PET-OMat-S (machine-learned potential) run on NbC [Immm, orthorhombic] finished: Voigt–Reuss–Hill shear modulus = 150.5 GPa, modulus of elasticity (Hill average) = 383.9 GPa, Voigt-Reuss-Hill Poisson ratio ν_VRH = 0.275, polycrystalline longitudinal sound velocity = 7.979 km s⁻¹, polycrystalline transverse sound velocity = 4.443 km s⁻¹, Debye characteristic temperature from elastic data = 654.0 K; vs measured: NbC (B1, Fm-3m): shear modulus 188 GPa (300 K); NbC (Fm-3m): Young's modulus 488 GPa (room-temperature experiment of Brown et al. 1966), Debye temperature 790 K (calorimetric, T³ term of the low-temperature heat capacity); NbC (cubic, Fm-3m): Poisson's ratio 0.22 (293 K)